Computed values

Task: estimate the PBEsol result for zinc-blende GaSb (space group F-43m).
Answer: volume 29 Å³/atom

Task: estimate the PET-MAD-S 1.6 (machine-learned potential) result for LaRu2P2 (space group I4/mmm).
Answer: volume 18 Å³/atom

Task: estimate the PBE+D3(BJ) result for HP3-silicon(IV) sulfide (ε_biax = -1.5% in the (001) plane).
Answer: volume 21 Å³/atom
Experimentally, unstrained SiS2 (I-42d) has a volume of 21.34 Å³/atom (diffraction).

Task: estimate the r2SCAN result for ordered Cd0.5Zn0.5O (space group I41/amd, tetragonal).
Answer: volume 12 Å³/atom

Task: estimate the PBEsol result for Ti2AlC MAX phase (space group P63/mmc, hexagonal) (at 15 gigapascals).
Answer: volume 12 Å³/atom

Task: estimate the PET-MAD-S 1.6 (machine-learned potential) result for beta1-Cu3Al (space group Fm-3m, cubic) (at 10 gigapascals).
Answer: volume 11 Å³/atom

Q: What does PBEsol give for ordered CuI0.25Cl0.75 (space group P-43m, cubic)?
A: The volume is 20 Å³/atom.

Q: What does rSCAN give for 3C-carborundum (space group F-43m, cubic)?
A: The volume is 10 Å³/atom.
Experiment gives it a volume of 10.35 Å³/atom (diffraction).

Task: estimate the PBEsol result for W2Ag (space group I4/mmm).
Answer: volume 16 Å³/atom

Task: estimate the r2SCAN result for ordered Hf0.5Ti0.5N (space group P-6m2, hexagonal).
Answer: volume 11 Å³/atom

Task: estimate the PBEsol+D3(BJ)+SOC result for rocksalt calcium monotelluride (space group Fm-3m, cubic).
Answer: volume 30 Å³/atom
In the lab, it shows a volume of 31.93 Å³/atom (diffraction).

Task: estimate the PBEsol result for RbNa2 (space group P-3m1).
Answer: volume 51 Å³/atom

Q: What does r2SCAN give for ordered Hf0.25Zr0.75N (space group P-6m2, hexagonal)?
A: The volume is 12 Å³/atom.

Task: estimate the PBE result for ordered Al0.5Ga0.5N (space group P-4m2, tetragonal).
Answer: volume 11 Å³/atom

Q: What does PBEsol+D3(BJ) give for c-boron nitride?
A: The volume is 6 Å³/atom.
In experiments on it, the volume is 5.91 Å³/atom (diffraction).

Task: estimate the PET-MAD-S 1.6 (machine-learned potential) result for cubic Laves phase ZrZn2.
Answer: volume 16 Å³/atom
Experiment gives ZrZn2 (Fd-3m) a volume of 16.86 Å³/atom (diffraction).

Q: What does rigid-ion Morse (force field) give for wurtzite zinc monoxide (ε_biax = -0.8% in the (0001) plane)?
A: The volume is 12 Å³/atom.
In the lab, unstrained ZnO (P63mc) shows a volume of 11.80 Å³/atom (diffraction).

Task: estimate the PBEsol result for SrCa2NSb (space group P4/mmm, tetragonal).
Answer: volume 24 Å³/atom

Task: estimate the PBE result for intermetallic NbRu2Al (space group P4/mmm, tetragonal).
Answer: volume 15 Å³/atom
In the lab, NbRu2Al (Fm-3m) shows a volume of 14.43 Å³/atom (diffraction).

Q: What does PBEsol give for InGaPAs (space group R3m)?
A: The volume is 24 Å³/atom.

Task: estimate the r2SCAN+rVV10 result for L10 PdAu.
Answer: volume 16 Å³/atom

Q: What does PBEsol give for lead(II) titanate (PbTiO3) (space group P4mm, tetragonal) (at 4 gigapascals)?
A: The volume is 12 Å³/atom.
In the lab, PbTiO3 (P4mm) at ambient pressure shows a volume of 12.63 Å³/atom (diffraction).

Task: estimate the AM05 result for chalcopyrite-type LiPN2.
Answer: volume 9 Å³/atom
In the lab, LiPN2 (I-42d) shows a volume of 9.31 Å³/atom (diffraction).

Task: estimate the PET-OMat-S+D3(BJ) (machine-learned potential) result for InAl2N3 (indium aluminum nitride) (space group I-4m2, tetragonal).
Answer: volume 12 Å³/atom

Task: estimate the rigid-ion Morse (force field) result for α-lithium aluminium oxide (space group R-3m, rhombohedral) (at 4.5 gigapascals).
Answer: volume 8 Å³/atom
Measurements on LiAlO2 (P41212) at ambient pressure find a volume of 10.43 Å³/atom (345 K, diffraction).

Task: estimate the PBEsol result for B2 MgPd.
Answer: volume 15 Å³/atom
Experimentally, it has a volume of 15.78 Å³/atom (diffraction).

Q: What does PET-MAD-S 1.6 (machine-learned potential) give for NaNCO (space group R3m, rhombohedral)?
A: The volume is 14 Å³/atom.
Experimentally, it has a volume of 13.93 Å³/atom (diffraction).

Q: What does MEAM (force field) give for intermetallic CuPt (space group P4/mmm, tetragonal)?
A: The volume is 14 Å³/atom.

Q: What does PBEsol give for BeZnS2 (beryllium zinc sulfide) (space group P-4m2, tetragonal)?
A: The volume is 17 Å³/atom.

Q: What does WC give for ZrTi2C3 (zirconium titanium carbide) (space group P-3m1, trigonal)?
A: The volume is 11 Å³/atom.

Task: estimate the PBEsol result for zincblende boron monophosphide (space group F-43m, cubic).
Answer: volume 12 Å³/atom
In the lab, it shows a volume of 11.68 Å³/atom (diffraction).

Task: estimate the TPSS result for 3C-metallic silver.
Answer: volume 17 Å³/atom
In experiments on it, the volume is 16.87 Å³/atom (diffraction).